{"compound": "BiSbTe3", "system": "freestanding sheet", "method": "DFT (PBEsol)", "lattice constant a [Å]": 4.290, "lattice constant b [Å]": 7.444, "mean distance to the nearest neighbour [Å]": 3.013, "height between the outermost atoms [Å]": 7.439}
{"compound": "2H delafossite CuAlO2", "system": "at 5 GPa", "method": "DFT (PBEsol)", "lattice constant a [Å]": 2.818, "lattice constant c [Å]": 11.23, "density [g/cm³]": 5.266, "mean distance to the nearest neighbour [Å]": 1.855, "shortest distance from O to its first shell of neighbours [Å]": 1.843, "longest distance from O to its first shell of neighbours [Å]": 1.892, "lab value": "CuAlO2 (delafossite, 2H, P63/mmc) at ambient pressure: a = 2.863, c = 11.314 Å; CuAlO2 (rhombohedral, R-3m) at ambient pressure: density 5.104 g/cm³ (X-ray)"}
{"compound": "ordered Sn0.5Ge0.5", "space_group": "F-43m, cubic", "system": "+1% uniaxial strain along [111]", "method": "DFT (PBE)", "lattice constant a [Å]": 6.227, "density [g/cm³]": 5.265, "mean distance to the nearest neighbour [Å]": 2.694, "shortest distance from Sn to its first shell of neighbours [Å]": 2.694, "longest distance from Sn to its first shell of neighbours [Å]": 2.704, "mean transverse strain [%]": -0.205}
{"compound": "TaIr3O8", "space_group": "Cmmm, orthorhombic", "system": "-0.75% uniaxial strain along [001]", "method": "DFT (PBE)", "lattice constant a [Å]": 6.538, "lattice constant b [Å]": 6.648, "lattice constant c [Å]": 6.243, "density [g/cm³]": 10.84, "mean distance to the nearest neighbour [Å]": 1.998, "shortest distance from Ir to its first shell of neighbours [Å]": 1.990}
{"compound": "TiMoS4", "space_group": "P-6m2, hexagonal", "method": "PBE+D3(BJ)", "lattice constant a [Å]": 3.217, "lattice constant c [Å]": 11.87, "density [g/cm³]": 4.246, "mean distance to the nearest neighbour [Å]": 2.408}
{"compound": "MgZn2O3", "space_group": "Imm2, orthorhombic", "system": "-2% uniaxial strain along [010]", "method": "DFT (PBE)", "lattice constant a [Å]": 3.268, "lattice constant b [Å]": 9.603, "lattice constant c [Å]": 4.674, "density [g/cm³]": 4.597, "mean distance to the nearest neighbour [Å]": 1.986, "shortest distance from Mg to its first shell of neighbours [Å]": 1.978}
{"compound": "fcc Ag", "method": "DFT (PBE)", "lattice constant a [Å]": 4.147, "density [g/cm³]": 10.05, "mean distance to the nearest neighbour [Å]": 2.932, "lab value": "a = 4.09 Å (fcc, 300 K, derived from recommended density), density 10.5 g/cm³ (bulk)"}
{"compound": "MgZnPI", "space_group": "P3m1, trigonal", "system": "+0.8% biaxial strain in the (0001) plane", "method": "DFT (PBEsol)", "lattice constant a [Å]": 4.309, "lattice constant c [Å]": 6.997, "density [g/cm³]": 3.654, "mean distance to the nearest neighbour [Å]": 2.450, "shortest distance from Zn to its first shell of neighbours [Å]": 2.224, "longest distance from Zn to its first shell of neighbours [Å]": 2.224}
{"compound": "S-phase MgCuAl2", "method": "DFT (PBE)", "lattice constant a [Å]": 4.031, "lattice constant b [Å]": 9.303, "lattice constant c [Å]": 7.111, "density [g/cm³]": 3.532, "mean distance to the nearest neighbour [Å]": 2.547, "shortest distance from Al to its first shell of neighbours [Å]": 2.513, "lab value": "a = 4.012, b = 9.265, c = 7.124 Å (diffraction, on the paper's own axes)"}
{"compound": "SrFe9As3P2", "space_group": "P63/mmc", "method": "DFT (PBE)", "lattice constant a [Å]": 6.915, "lattice constant c [Å]": 10.23}
{"compound": "ordered Hf0.5Ti0.5Si", "space_group": "Pmc21, orthorhombic", "system": "-2% uniaxial strain along [010]", "method": "DFT (PBEsol)", "lattice constant a [Å]": 3.710, "lattice constant b [Å]": 5.004, "lattice constant c [Å]": 6.726, "density [g/cm³]": 7.515, "mean distance to the nearest neighbour [Å]": 2.505, "shortest distance from Ti to its first shell of neighbours [Å]": 2.609}
{"compound": "CrMn4Co10Si5", "space_group": "R-3m, rhombohedral", "method": "DFT (PBE)", "lattice constant a [Å]": 3.979, "lattice constant c [Å]": 48.73}
{"compound": "wurtzite Si0.5Ge0.5", "system": "+1.2% biaxial strain in the (11-20) plane", "method": "DFT (PBEsol)", "lattice constant a [Å]": 3.943, "lattice constant c [Å]": 6.540, "density [g/cm³]": 3.831, "mean distance to the nearest neighbour [Å]": 2.410, "shortest distance from Ge to its first shell of neighbours [Å]": 2.410, "longest distance from Ge to its first shell of neighbours [Å]": 2.441}
{"compound": "AgCu4NiSn2", "space_group": "R3m, rhombohedral", "method": "DFT (PBEsol)", "lattice constant a [Å]": 4.325, "lattice constant c [Å]": 21.31, "density [g/cm³]": 9.498, "mean distance to the nearest neighbour [Å]": 2.571, "shortest distance from Ni to its first shell of neighbours [Å]": 2.483, "longest distance from Ni to its first shell of neighbours [Å]": 2.643}
{"compound": "HfTe2", "space_group": "P-3m1, trigonal", "system": "-4.5% uniaxial strain along [1-100]", "method": "PBE+D3(BJ)", "lattice constant a [Å]": 3.763, "lattice constant c [Å]": 6.615, "density [g/cm³]": 8.645, "mean distance to the nearest neighbour [Å]": 2.841, "shortest distance from Hf to its first shell of neighbours [Å]": 2.841, "longest distance from Hf to its first shell of neighbours [Å]": 2.869, "lab value": "unstrained HfTe2 (CdI2 type, P-3m1): a = 3.951, c = 6.659 Å"}
{"compound": "Mg3ZnO4", "space_group": "R-3m", "system": "at 6 GPa", "method": "DFT (PBEsol)", "lattice constant a [Å]": 2.958, "lattice constant c [Å]": 28.90, "density [g/cm³]": 4.601, "mean distance to the nearest neighbour [Å]": 2.082}
{"compound": "Ba3ZrTi2O9", "space_group": "Pmm2, orthorhombic", "system": "-2.4% uniaxial strain along [010]", "method": "DFT (PBEsol)", "lattice constant a [Å]": 4.077, "lattice constant b [Å]": 11.74, "lattice constant c [Å]": 4.171, "density [g/cm³]": 6.181, "mean distance to the nearest neighbour [Å]": 2.104, "shortest distance from Ti to its first shell of neighbours [Å]": 1.819}
{"compound": "Ca2Cu", "space_group": "Pnma, orthorhombic", "system": "+2.4% uniaxial strain along [100]", "method": "DFT (PBEsol)", "lattice constant a [Å]": 6.089, "lattice constant b [Å]": 4.087, "lattice constant c [Å]": 14.19, "density [g/cm³]": 2.703, "mean distance to the nearest neighbour [Å]": 2.794, "shortest distance from Ca to its first shell of neighbours [Å]": 2.944}
{"compound": "Zr4AlPb", "space_group": "P-6m2, hexagonal", "method": "DFT (PBEsol)", "lattice constant a [Å]": 4.983, "lattice constant c [Å]": 5.889, "density [g/cm³]": 7.854, "mean distance to the nearest neighbour [Å]": 2.876}
{"compound": "tetragonal ZrAl3", "system": "+1.5% biaxial strain in the (001) plane", "method": "DFT (r2SCAN)", "lattice constant a [Å]": 4.058, "lattice constant c [Å]": 17.11, "density [g/cm³]": 4.060, "mean distance to the nearest neighbour [Å]": 2.869, "shortest distance from Zr to its first shell of neighbours [Å]": 2.867, "longest distance from Zr to its first shell of neighbours [Å]": 3.031, "lab value": "unstrained ZrAl3 (tetragonal, I4/mmm): density 4.1 g/cm³; unstrained ZrAl3 (tetragonal, I4/mmm): a = 4.01, c = 17.32 Å"}
{"compound": "Sn2AsBr", "space_group": "Amm2, orthorhombic", "method": "rev-vdW-DF2", "lattice constant a [Å]": 4.255, "lattice constant b [Å]": 4.342, "lattice constant c [Å]": 12.02, "density [g/cm³]": 5.866, "mean distance to the nearest neighbour [Å]": 2.846, "shortest distance from As to its first shell of neighbours [Å]": 2.639}
{"compound": "ordered Zn0.5Hg0.5La2Se4", "space_group": "I-4, tetragonal", "method": "DFT (PBE)", "lattice constant a [Å]": 9.991, "lattice constant c [Å]": 9.085, "density [g/cm³]": 5.322, "mean distance to the nearest neighbour [Å]": 2.734, "shortest distance from Hg to its first shell of neighbours [Å]": 2.732, "longest distance from Hg to its first shell of neighbours [Å]": 2.732}
{"compound": "NdCo6Si5Sb", "space_group": "P-6m2", "method": "DFT (PBE)", "lattice constant a [Å]": 5.071, "lattice constant c [Å]": 7.828}
{"compound": "Cr5S8", "space_group": "P-3m1, trigonal", "system": "at 2 GPa", "method": "DFT (PBE)", "lattice constant a [Å]": 6.833, "lattice constant c [Å]": 5.372, "density [g/cm³]": 3.948, "mean distance to the nearest neighbour [Å]": 2.361, "mean distance from the S site to its first shell of neighbours [Å]": 2.374}